[MACE-MPA-0 (machine-learned potential)] AlIrBa2 (space group No. 160): stiffness matrix element C44 = 3.01 GPa, ν_H = 0.311, longitudinal acoustic velocity (polycrystalline average) = 2.155 km s⁻¹, v_t (polycrystal) = 1.129 km s⁻¹, Debye temperature from elastic constants = 110.5 K
[PET-OMat-S+D3(BJ) (machine-learned potential)] C7H5NO5 (space group P-1): mean atomic volume = 10 Å3/atom [expt.: volume = 10.21 Å³/atom (298 K, diffraction)]
[SevenNet-l3i5 (machine-learned potential)] Pb3CdSSe3 (space group No. 71), Imm2 atomic arrangement with 42% mixed pairs: enthalpy of formation = -0.5 eV atom⁻¹
[hybrid DFT (HSE06)] Ga2ZnLu9 (space group No. 65): mean atomic volume = 26 Å3/atom
[optB88-vdW] KMgBiI6 (space group P312): theoretical bandgap = 2.4 eV
[optB88-vdW] PtGe2SSe2 (space group No. 156): enthalpy of formation = -0.2 eV atom⁻¹
[PBEsol+SOC] Co7Au (space group Fm-3m): near-Fermi-level density of states (DOS, window half-width ≈ 0.2 eV) = 1.327 states/eV per atom, maximum site-projected spin moment = 1.704 μ_B, max. abs. orbital moment on a single atom = 0.078 μ_B
[PET-OMat-S (machine-learned potential)] Ga2AgAu2La (space group No. 164) (remark: without LO-TO splitting): maximum zone-center phonon frequency (no LO-TO splitting) = 171 cm-1
[r2SCAN+D3(BJ)] 6R-TaS2, (0001) biaxial strain, ε = -1.5%: mean atomic volume = 19 Å3/atom [expt.: unstrained TaS2 (Fmm2): volume = 35.06 Å³/atom (diffraction)]
[DFT (r2SCAN)] Ga2CuHf (space group No. 63), at p = 4 GPa: cell length a = 3.947 angstrom, unit-cell edge length b = 9.774 angstrom, unit cell dimension c = 6.301 angstrom, density = 10.42 g cm⁻³, nearest-neighbor distance averaged over all atoms = 2.559 angstrom, shortest Ga–X distance (X in the first shell) = 2.484 angstrom
[hybrid DFT (HSE06)] Ga2ZnSiO6 (space group No. 187), at p = 4 GPa: theoretical bandgap = 0.3 eV
[DFT (r2SCAN)] ZnHg3S2Se2 (space group No. 35), -3% axial strain in the [100] direction: total energy per atom referenced to zero strain = 3.579 meV atom⁻¹, uniaxial normal stress (compression negative) = -1.442 GPa
[BEEF-vdW] CCl3F3Sn (space group No. 12): average electron effective mass = 2.26 m_e
[rVV10] C8H20AsLiO4 (space group No. 15), at p = 12 GPa: lowest ω_opt(Γ) (< 0 if imaginary) = 40.64 cm-1
[DFT-PBEsol] Nb3Ta5 (space group No. 123), under biaxial strain of +1.5% in the (001) plane, other dimensions fixed (remark: doubtful): total energy per atom referenced to zero strain = 9.458 meV atom⁻¹
[DFT (r2SCAN)] 3C-Ag, (110) biaxial strain, ε = -0.75%: near-Fermi-level density of states (DOS, window half-width ≈ 0.2 eV) = 0.256 states/eV per atom, avg. Fermi velocity v_F = 14.77 10⁵ m/s, total energy per atom referenced to zero strain = 0.859 meV atom⁻¹, average in-plane stress (σ_xx + σ_yy)/2 (tensile > 0) = -1.197 GPa
[optB88-vdW] CrMoN2 (space group P4/mmm): magnetization M = 0.5 μB per atom
[DFT (r2SCAN)] CuZnTi (space group No. 191): enthalpy of formation = -0.2 eV atom⁻¹
[HSE06+D3(BJ)] ZrW3S7Te (space group No. 156), under biaxial strain of +1.6% in the (0001) plane, other dimensions fixed: theoretical bandgap = 0.0 eV
[DFT-PBEsol] Al2Ga2NAs3 (space group No. 115), (001) biaxial strain, ε = +0.75%: mean atomic volume = 20 Å3/atom
[DFT (LDA)] TaLi2Na2O4 (space group No. 12): near-Fermi-level density of states (DOS, window half-width ≈ 0.2 eV) = 0.222 states/eV per atom
[MACE-MPA-0 (machine-learned potential)] HgZn4SeTe4 (space group Cm), at 1.5 GPa: mean atomic volume = 29 Å3/atom
[DFT (r2SCAN)] PdPtBa2Si4 (space group No. 38): enthalpy of formation = -0.7 eV atom⁻¹
[r2SCAN+rVV10] Hf3SSe2Te3 (space group No. 156), (0001) biaxial strain, ε = -0.8%: near-Fermi-level density of states (DOS, window half-width ≈ 0.2 eV) = 0.178 states/eV per atom, total energy per atom referenced to zero strain = 1.299 meV atom⁻¹, average in-plane stress (σ_xx + σ_yy)/2 (tensile > 0) = -0.852 GPa
[DFT (r2SCAN)] Al4PdCo2 (space group No. 44): compression modulus = 148 GPa
[MACE-MPA-0 (machine-learned potential)] InYOS2 (space group No. 129): Hill shear modulus = 36.56 GPa, E_VRH = 94.04 GPa, stiffness matrix element C11 = 142.6 GPa, stiffness matrix element C12 = 42.71 GPa, stiffness matrix element C13 = 44.66 GPa, stiffness matrix element C33 = 113.3 GPa
[DFT-PBEsol] HfVAg (space group P4/nmm): stiffness matrix element C33 = 166.8 GPa, stiffness matrix element C44 = 34.53 GPa, ν_H = 0.385, longitudinal acoustic velocity (polycrystalline average) = 4.171 km s⁻¹, v_t (polycrystal) = 1.803 km s⁻¹, Debye temperature from elastic constants = 236.6 K
[DFT-PBEsol] Ni3Ir3Hf2 (space group No. 47), (010) biaxial strain, ε = +1.5%: near-Fermi-level density of states (DOS, window half-width ≈ 0.2 eV) = 0.873 states/eV per atom, total energy per atom referenced to zero strain = 6.959 meV atom⁻¹, average in-plane stress (σ_xx + σ_yy)/2 (tensile > 0) = 5.218 GPa
[DFT (r2SCAN)] Ge7C (space group Pmm2), +1% biaxial strain in the (010) plane: mean atomic volume = 20 Å3/atom
[DFT-PBEsol] PtCs2TeO6 (space group No. 164): lowest ω_opt(Γ) (< 0 if imaginary) = 26.66 cm-1, mean clamped-ion dielectric constant = 3.660, isotropically averaged refractive index n(λ → ∞) = 1.913, n_e − n_o = 0.589
[DFT (r2SCAN)] AlO (space group Imm2), -3% biaxial strain in the (010) plane, other dimensions held: direction-averaged hole mass m_h (harmonic mean) = 1.153 m_e, total energy per atom referenced to zero strain = 27.46 meV atom⁻¹, average in-plane stress (σ_xx + σ_yy)/2 (tensile > 0) = -10.35 GPa
[DFT (LDA)] CrAlF6 (space group Fm-3m): maximum site-projected spin moment = 2.679 μ_B